{"formula": "Sn3SiO8", "sg": "C2/m", "xc": "PBE", "remark": "doubtful", "mean electronic relative permittivity": 4.490, "long-wavelength refractive index (mean over directions)": 2.119}
{"formula": "CdZnSeTe", "sg": "R3m", "xc": "PBEsol", "density [g/cm³]": 7.083, "mean distance to the nearest neighbour [Å]": 2.754, "lattice constant a [Å]": 3.946, "lattice constant c [Å]": 20.04, "mean distance from the Cd site to its 6 nearest neighbours [Å]": 2.904}
{"formula": "Cd2V4O9F2", "sg": "Cm", "xc": "PBE+U", "formation energy [eV/atom]": -2.30}
{"formula": "KTaS3", "sg": "R3m", "case": "at 4 GPa", "xc": "PBE0", "calculated smallest direct gap [eV]": 2.828}
{"formula": "lead indium niobate", "sg": "P4/mmm", "xc": "r2SCAN+rVV10", "calculated band gap [eV]": 1.12}
{"formula": "Na2NiTiO4", "sg": "P2/m", "case": "+0.75% biaxial strain in the (100) plane", "xc": "PBEsol+U", "largest spin moment on one atom [μB]": 1.741}
{"formula": "Y4Sc3GaN8", "sg": "P2/m", "xc": "PBEsol", "mean distance from the Ga site to its 6 nearest neighbours [Å]": 2.274}
{"formula": "Th2Zn", "sg": "I4/mcm", "xc": "r2SCAN", "volume [Å³/atom]": 26.9, "experimental value": "volume = 27.15 Å³/atom (diffraction)"}